DFT results

crystal & symmetry & system & experiment & method & remark & calculated minimum direct band gap [eV] \\
\hline
LiAg2SbI6 & P4/m, No. 83 & - & - & HSE06 & - & 0.417 \\
CdGeO2 & P4/nmm & - & - & HSEsol & - & 2.471 \\
paraelectric antimony sulphoiodide & - & +2.4% uniaxial strain along [010], other dimensions held & unstrained SbSI (paraelectric, Pnma): smallest direct gap = 1.88 eV (along c, 298 K, E parallel to c, absorption edge) & HSE06@PBE & - & 2.411 \\
zirconium chloronitride & - & nanosheet, -1.2% biaxial strain in its plane & - & PBEsol & - & 1.904 \\
SnGeSi2O8 & P1, No. 1 & - & - & HSE06@PBE & - & 5.036 \\
Pb2SrF6 & I4/mmm & - & - & r2SCAN+rVV10 & - & 5.616 \\
Cd2Zn6S5Se3 & P3m1, No. 156 & +1% biaxial strain in the (11-20) plane & - & PBE & - & 0.753 \\
zinc fluosilicate & P4/mmm, No. 123 & - & - & HSE06@PBE & - & 5.411 \\
ScSbSe2Te & - & nanosheet, +0.5% biaxial strain in its plane & - & HSEsol & - & 1.722 \\
SnGeSeTe & - & nanosheet, +3% uniaxial strain along a shortest lattice vector & - & GLLB-SC & - & 1.308 \\
MgIn2HfO6 & P-3m1 & +2.25% uniaxial strain along [11-20] & - & GW (G0W0 from PBEsol) & - & 2.807 \\
BaAl2ZrO6 & P4/mmm, No. 123 & - & - & HSE06@PBE & - & 4.084 \\
SnSiS2Se2 & - & nanosheet, +1.2% biaxial strain in its plane & - & HSE06@PBE & - & 1.357 \\
beta-gallium sesquioxide & - & +3% biaxial strain in the (001) plane, other dimensions held & unstrained Ga2O3 (β, C2/m): smallest direct gap = 4.9 eV (ARPES) & HSE06@PBE & - & 3.072 \\
WSeTe & - & nanosheet & - & HSE06 & - & 2.006 \\
Pb2ZrHfO6 & R3m & - & - & HSE06@PBE & - & 4.086 \\
ordered Ge0.25Si0.75 & P3m1, No. 156 & on the lattice of SnSi3 & - & PBEsol & - & 0.495 \\
stannite CuZn2InSe4 & - & at 2 GPa & - & LDA & doubtful: the gap is so narrow that the bands may be crossed or inverted & 0.119 \\
wurtzite gallium monophosphide & - & - & GaP (P63mc): band gap = 2.19 eV (nanostructure, film, 10 K, photoluminescence excitation) & PBEsol & - & 1.299 \\
Sb6SSe2Te6 & - & sheet & - & HSE06 & - & 1.196 \\
GeZr2O6 & Immm, No. 71 & at 4 GPa & - & vdW-DF-cx & - & 1.103 \\
fluorite-type germanium(IV) oxide & - & - & GeO2 (rutile, P42/mnm): band gap = 4.6 eV (single crystal, spectroscopic ellipsometry) & r2SCAN & doubtful: the gap is so narrow that the bands may be crossed or inverted & 2.008 \\
GeSiO4 & Cmmm & on the lattice of SnSiO4 & - & HSE03 & - & 2.682 \\
ScInAl2N4 & I-4, No. 82 & -3% biaxial strain in the (001) plane & - & PBEsol & - & 2.831 \\
ordered Cs0.5Rb0.5Cl & P-3m1, No. 164 & +2% biaxial strain in the (0001) plane & - & GW (G0W0 from PBE) & - & 7.610 \\
alpha-cristobalite silicon(IV) oxide & - & - & SiO2 (P42/mnm): optical gap = 8.75 eV (single crystal, 290 K, optical absorption threshold) & PBEsol & - & 5.551 \\
4H-SiC & P63mc & - & SiC (cubic, F-43m): smallest direct gap = 6.0 eV (300 K) & PBE & - & 3.363 \\
AuCl & P42/ncm & - & - & r2SCAN+D3(BJ) & - & 2.190 \\
CaH2O2 & - & nanosheet & - & rSCAN & - & 4.454 \\
Sc2AlN3 & I-4m2, No. 119 & - & - & PBE & - & 2.432 \\
KAlTi2O6 & Amm2, No. 38 & on the lattice of KAlZr2O6 & - & r2SCAN & - & 3.302 \\
ordered MgS0.5Se0.5 & P-4m2, No. 115 & - & - & vdW-DF2 & - & 2.712 \\